Calculated properties

Nb2TiRe (P2/m), (001) plane strained biaxially by +2.4% | PBE | calculated electronic band gap 0.00 eV
ordered Sn0.3Ge0.6Si0.1 (R3m), +1% biaxial strain in (0001), no Poisson relaxation | PBEsol | calculated electronic band gap 0.00 eV
GaAl2N3 (C222), (100) plane strained biaxially by +2% | PBE0@PBE | calculated electronic band gap 4.96 eV [observed: GaAl2N3 (alloy, P63mc): band gap = 4.87 eV (film, optical transmittance and reflectance)]
Y2GaAlN4 (P3m1), pressure: 3 GPa | PBE | calculated electronic band gap 1.23 eV
Li2SiO3 (Cmc21), -1.2% biaxial strain in the (001) plane | PBE0@PBE | calculated electronic band gap 8.06 eV
alpha-Hg2MoO4 (C2/c) | PBE0@PBE | calculated electronic band gap 3.28 eV
ZrSi2O6 (C2) | HSE03 | calculated electronic band gap 6.52 eV
NbWCr2N2 (P4/nmm), +1.5% biaxial strain in (100), no Poisson relaxation | PBEsol | calculated electronic band gap 0.00 eV